First-principles data

α-elemental nitrogen (Pa-3, cubic), ε_[110] = -1.2%, uniaxial by DD-RSH-CAM → calculated smallest direct gap 15.10 eV; vs experimental value: N2 (Pa-3): optical gap 8.5 eV (film, 6 K, VUV absorption)
In4Se3S (P3m1, trigonal) by HSE06@PBE → calculated smallest direct gap 1.115 eV
Pb2Zn5S7 (R3m, rhombohedral) by HSE06 hybrid DFT → calculated smallest direct gap 1.290 eV, hole mass (harmonic mean over directions) 2.342 m_e
anatase TiO2 (I41/amd), -0.5% uniaxial strain along [100] by GFN1-xTB (tight binding) → calculated smallest direct gap 1.760 eV; vs experimental value: unstrained TiO2 (anatase, I41/amd): smallest direct gap 3.5 eV